DFT results

Calculations on MgFePt2 (space group P4/mmm) (+1% biaxial strain in the (001) plane, other dimensions held) with HSE06 (remark: without LO-TO splitting) yield a top zone-centre optical mode of 290 cm⁻¹.

Calculations on Cs2TeO4 (cesium tellurate) (space group I4/mmm) with r2SCAN+D3(BJ) (remark: without LO-TO splitting) yield a top zone-centre optical mode of 746 cm⁻¹.

Calculations on Cd4S2SeTe (space group R3m) (uniaxial strain ε = +1.5% along [1-100]) with r²SCAN (remark: without LO-TO splitting) yield a top zone-centre optical mode of 286 cm⁻¹.

Calculations on Cu2AgZn (space group P4mm) with PBEsol (remark: without LO-TO splitting) yield a top zone-centre optical mode of 219 cm⁻¹.

With r2SCAN+D3(BJ), we obtain for TiZr2Se3S3 (space group P1) (constrained to the HfZr2Se3S3 lattice) (remark: without LO-TO splitting) a top zone-centre optical mode of 314 cm⁻¹.

Calculations on monoclinic silicon arsenide (pressure: 1.5 GPa) with rVV10 (remark: without LO-TO splitting) yield a top zone-centre optical mode of 497 cm⁻¹.

With r²SCAN, we obtain for Ag5Cu3 (space group P4/mmm) (uniaxial strain ε = -0.75% along [110]) (remark: without LO-TO splitting) a top zone-centre optical mode of 222 cm⁻¹.

With HISS, we obtain for cubic boron arsenide (uniaxial strain ε = +3% along [001]) (remark: without LO-TO splitting) a top zone-centre optical mode of 729 cm⁻¹. In experiments on unstrained BAs (zinc blende, F-43m), the highest zone-centre phonon is 698 cm⁻¹ (single crystal, 294 K, Raman spectroscopy).